formula & symmetry & case & functional & remark & result & observed \\
\hline
Ca6ZrSe8 & Fm-3m & (111)-plane biaxial strain: +1.2% & r²SCAN & - & volume 27.7 Å3/atom & - \\
NaPt2Se3 & R-3m & - & r2SCAN+D3(BJ) & doubtful & average high-frequency dielectric constant 10.82; static refractive index n(0) averaged over directions 3.289 & - \\
Ca3Ga2O6 & I4/mmm & at p = 9 GPa & r2SCAN+D3(BJ)-ATM & - & lowest zone-centre optic mode frequency (negative when imaginary) 103.2 cm^-1; average high-frequency dielectric constant 3.697; static refractive index n(0) averaged over directions 1.923; optical birefringence (extraordinary minus ordinary) -0.028 & - \\
nickel stannate & R-3 & uniaxial ε_[11-20] = -2.25%, ε⊥ = 0 & r²SCAN & - & net spin moment 0.40 μB per atom & - \\
CdZn2S3 & P31m & - & HSE & - & calculated min. direct gap 2.824 eV & - \\
ordered MoSe1.5Te0.5 & P-6m2 & - & HSE06+D3(BJ) & - & calculated band gap Eg 0.74 eV & MoSe1.5Te0.5 (alloy, P63/mmc): optical gap 1.42 eV (1 layer, photoluminescence peak) \\
orthorhombic LaGaO3 & Pnma & +1.5% biaxial strain in the (001) plane, other dimensions held & optB86b-vdW & - & calculated min. direct gap 3.547 eV & unstrained LaGaO3 (orthorhombic perovskite, Pnma): band gap 4.4 eV \\
Zr2P2O & C2/m & -1% biaxial strain in the (100) plane & HSE & - & mean density of states in a window of roughly ±0.2 eV centred on EF 0.109 states/eV per atom; energy relative to the unstrained structure 2.703 meV atom⁻¹; mean biaxial stress (tension positive) -2.356 GPa & - \\